Task: estimate the r²SCAN+rVV10 result for In4SeCl2 (Cc).
Answer: theoretical energy gap 0.3 eV

Task: estimate the r²SCAN, of the electrons alone, at long wavelengths result for RbK2TbCl6 (R3, rhombohedral).
Answer: RI 1.540 and optical anisotropy Δn 0.006

Q: What does r²SCAN+rVV10 give for RbPCl6 (R-3m)?
A: The magnetic moment is 0.0 Bohr magnetons per atom.

Task: estimate the PBEsol with the coupling to phonons result for Y2Pt2Tl (P4/mbm, tetragonal).
Answer: linear specific heat coefficient 10.97 mJ/(mol K²)

Q: What does DFT (r2SCAN) give for LiPd4InSi (P4/mmm)?
A: The bulk resistivity at room temperature is 7 micro-ohm cm.

Task: estimate the DFT (r2SCAN) result for LaReH9 (P-6m2, hexagonal).
Answer: maximum magnetic moment on an individual atom 0.13 Bohr magnetons, magnetic polarization J 0.10 T, abs((N_↑ − N_↓)/(N_↑ + N_↓)) at EF 27 % and magnetic energy difference ΔE = E_other − EFM (lowest-energy other order) 13 meV per magnetic atom

Task: estimate the hybrid DFT (HSE06) result for CsTl2BiF6 (Pmmm, orthorhombic).
Answer: theoretical energy gap 3.9 eV

Q: What does DFT (r2SCAN) give for KAcSn2O6 (R32, rhombohedral)?
A: The magnetic moment is 0.0 Bohr magnetons per atom.

Task: estimate the PET-MAD, harmonic (on a structure that the potential relaxed and DFT didn't) result for Ba3Bi2 (P-3m1) (element: Ba).
Answer: minimum optical mode frequency at Γ from a machine-learning force field (MLFF, imaginary modes negative) 52 cm^-1, MLIP highest zone-center phonon frequency without the non-analytical correction 98 cm^-1, MLIP-predicted frequency of the softest cell-doubling mode (negative for an unstable mode) 27 cm^-1, frequency of the most unstable phonon mode with a machine-learned interatomic potential (negative, or 0 if all modes are stable) 0 cm^-1, maximum phonon frequency (machine-learning potential) 120 cm^-1 and MLIP-predicted mean phonon wavenumber 71 cm^-1

Task: estimate the hybrid DFT (HSE06) result for Y3Bi5O12 (I-43m, cubic).
Answer: theoretical Eg^dir 3.90 eV and theoretical Eg^SOC 3.80 eV

Q: What does DFT (r2SCAN) give for TlZnMoO4(OH) (Pnma, orthorhombic)?
A: The electronic contribution to the dielectric constant from r2SCAN is 4.15.

Task: estimate the r²SCAN+rVV10 result for HfGe2O6 (R3, rhombohedral).
Answer: volume 11 A^3/atom

Q: What does hybrid DFT (HSE06) give for BaMgPF (P4/nmm, tetragonal)?
A: The theoretical energy gap is 2.5 eV.

Task: estimate the DFT (r2SCAN) result for SrZrN2 (P4/nmm).
Answer: conduction-band effective mass 0.37 m₀

Task: estimate the DFT (r2SCAN) result for dicesium uranyl tetrabromide (Cs2UO2Br4) (C2/m, monoclinic).
Answer: calculated density 4.70 g/cc, energy relative to competing phases 8 meV/atom and cohesive energy of the solid 4.28 eV per atom

Q: What does DFT (r2SCAN) give for Sc2RhBi (Fm-3m, cubic)?
A: The theoretical energy gap is 0.0 eV.

Task: estimate the the Bethe-Salpeter equation (on r²SCAN's bands) result for Si(NH2)2 (Cmc21).
Answer: Bethe-Salpeter binding energy Eb of the first singlet exciton 0.718 eV, first bright exciton energy above S1 0.000 meV, offset above S1 of the lowest singlet exciton that is not optically dark 0.000 meV, total oscillator strength of the lowest bright exciton 2.63 per nm³, lowest bright exciton oscillator strength for optimally polarised light 7.9 per nm³ and E(S1) − E(T1) 195.8 meV

Task: estimate the DFT (r2SCAN) result for NaZnP (P6_3/mmc, hexagonal).
Answer: E_form -0.6 eV per atom

Task: estimate the r²SCAN+rVV10 result for Mn2Cr2Te5 (R-3m, rhombohedral) (remark: the magnetic order is undecided).
Answer: maximum magnetic moment on an individual atom 4.35 Bohr magnetons, magnetic polarization J 0.00 T, abs((N_↑ − N_↓)/(N_↑ + N_↓)) at EF 0.0 % and magnetic energy difference ΔE = E_other − EFM (lowest-energy other order) -8 meV per magnetic atom

Task: estimate the r²SCAN+D4 result for ordered NbOBr1.5Cl0.5 (P1, triclinic).
Answer: calculated density 4.53 g/cc and energy relative to competing phases 0 meV/atom

Q: What does r²SCAN+rVV10 give for double perovskite Cs2BiAuBr6?
A: The volume is 35 A^3/atom.

Task: estimate the DFT (r2SCAN) result for Na2AgBi2 (Amm2, orthorhombic).
Answer: volume 26 A^3/atom

Task: estimate the Boltzmann equation in PET-OMat (on a structure that the potential relaxed and DFT didn't) result for ReO3-type scandium(III) fluoride (temperature: 300).
Answer: MLIP-BTE ⟨κ_lat⟩ at 300 K 4.90 W/mK, MLIP-BTE lattice thermal conductivity κL in the best-conducting direction at 300 K 4.90 W/mK, lowest directional lattice thermal conductivity at 300 K from the Boltzmann transport equation with a machine-learning interatomic potential 4.90 W/mK, κph anisotropy ratio (max/min, 300 K, MLFF + BTE) 1.00, direction-averaged LTC in the isotopically pure limit at 300 K (MLP-based phonon BTE) 4.90 W/mK and average phonon broadening relative to mode frequency at 300 K from the BTE with a machine-learning force field 7.5 %
Experimentally, ScF3 (Pm-3m) has a thermal conductivity of 9.6 W/(m K) (single crystal, 300 K, absolute steady-state axial heat flow).

Q: What does hybrid DFT (HSE06) give for NaCuSe (P6_3/mmc, hexagonal)?
A: The theoretical energy gap is 1.1 eV.

Q: What does PBEsol, for the best-conducting or the mean polarisation give for KZn4SnAs2 (R-3m, rhombohedral) (wavelength: 633, thickness: 10)?
A: The lowest plasmon excitation energy (polarization-averaged or polarized along the best-conducting direction) is 12.60 eV and the threshold energy for interband transitions to give ε″ = 1 (most conductive or averaged polarisation) is 0.40 eV.

Q: What does r²SCAN+rVV10 give for PbPtF4 (I4/mcm, tetragonal)?
A: The theoretical energy gap is 2.1 eV.

Task: estimate the hybrid DFT (HSE06) result for ilmenite sodium metaantimonate (R-3, rhombohedral).
Answer: E_form -1.6 eV per atom

Q: What does PBEsol, fully quasi-harmonic give for PmInTe2 (R-3m, rhombohedral)?
A: The full-QHA αV/3 at 300 K (PBEsol) is 22.6 10⁻⁶/K.

Task: estimate the r²SCAN+rVV10 result for LiPo (P-6m2, hexagonal).
Answer: calculated density 6.50 g/cc, cohesive energy of the solid 2.67 eV per atom and density of states at the Fermi level 0.364 per eV per atom

Task: estimate the hybrid DFT (HSE06) result for PbBi2OS3 (P4/nmm, tetragonal).
Answer: theoretical Eg^dir 0.39 eV

Task: estimate the DFT (r2SCAN) result for BaPt2Ge2 (I4/mmm, tetragonal).
Answer: E_form -0.8 eV per atom

Q: What does Boltzmann equation in PBEsol give for AcNbO4 (I4_1/a, tetragonal) (temperature: 600)?
A: The average κL (PBEsol, 600 K) is 1.80 W/mK.